Formula & Space group & Functional & Volume [Å³/atom] & experimental value \\
\hline
SrAu$_2$Ge$_2$ & I4/mmm & DFT-r2SCAN & 21 & volume = 21.05 Å³/atom (diffraction) \\
GeS$_2$ & P$\bar{4}$m2 & r2SCAN+rVV10 & 23 & GeS2 (I-42d): volume = 22.88 Å³/atom (diffraction) \\
HgZn$_4$Si$_5$As$_{10}$ & I$\bar{4}$ & r2SCANh & 22 & - \\
Mn$_2$NiAl$_2$B$_2$ & P2/m & DFT-r2SCAN & 10 & - \\
FeAlF$_5$ & Immm & r2SCAN+U & 12 & volume = 11.71 Å³/atom (diffraction) \\
Pt2TiO6 & C2/m & DFT-r2SCAN & 11 & - \\
SrNi$_2$P$_2$ & I4/mmm & DFT-r2SCAN & 17 & - \\
PtAu$_3$H$_2$ & Cmcm & r2SCAN+D4 & 13 & - \\
DyTa$_4$Hg$_5$ & Cmmm & DFT-r2SCAN & 21 & - \\
Co$_{12}$Pt$_{17}$ & I$\bar{4}$3m & DFT-r2SCAN & 14 & - \\
Ba$_6$HfO$_8$ & Fm$\bar{3}$m & DFT-r2SCAN & 21 & - \\
Mg$_8$TiSn$_7$N$_{16}$ & P1 & DFT-r2SCAN & 14 & - \\
Nb$_3$WTe$_6$Se$_2$ & Imm2 & vdW-DF3-opt2 & 25 & - \\
CuBeSe$_2$ & I$\bar{4}$2d & DFT-PBEsol & 18 & - \\
Cu3Mn3O8 & P43212 & r2SCAN+U & 10 & - \\
Mo$_3$Re$_2$Tc$_3$ & R32 & DFT-r2SCAN & 15 & - \\
PbBi$_2$Te$_4$ & R$\bar{3}$m & HSE06+D3 & 33 & - \\
Mg$_4$FeO$_5$ & P2$_1$/m & r2SCAN+U & 11 & - \\
SnV$_2$O$_7$ & Pa$\bar{3}$ & DFT-r2SCAN & 17 & - \\
NaHoF4 & C2 & DFT-r2SCAN & 13 & - \\
Ta$_2$SiTe$_4$ & P2$_1$/c & r2SCAN+rVV10 & 26 & - \\
CsGaP$_2$ & P$\bar{4}$2$_1$m & DFT (LDA) & 27 & - \\
GeO$_2$ & C2/c & B3LYP & 14 & GeO2 (P42/mnm): volume = 9.22 Å³/atom (diffraction) \\
CrPt$_2$ & Immm & DFT-r2SCAN & 15 & - \\
Na$_2$BiTi$_2$TaO$_3$F$_{12}$ & Cc & r2SCANh & 14 & - \\
Mg$_2$AlTaN$_4$ & Pc & DFT-r2SCAN & 12 & - \\
YSc$_2$ZrTiN$_5$ & R3m & DFT-r2SCAN & 12 & - \\
MnCN$_2$ & I$\bar{4}$2d & DFT-r2SCAN & 8 & - \\
FeZn$_7$ & Fm$\bar{3}$m & DFT-r2SCAN & 14 & - \\
Ti3TaFe2NiIrAs4 & P2 & DFT-r2SCAN & 15 & - \\
Li$_4$RhN$_2$ & P6$_3$/mmc & DFT-r2SCAN & 10 & - \\
BeSeO$_4$ & I$\bar{4}$ & DFT-r2SCAN & 13 & - \\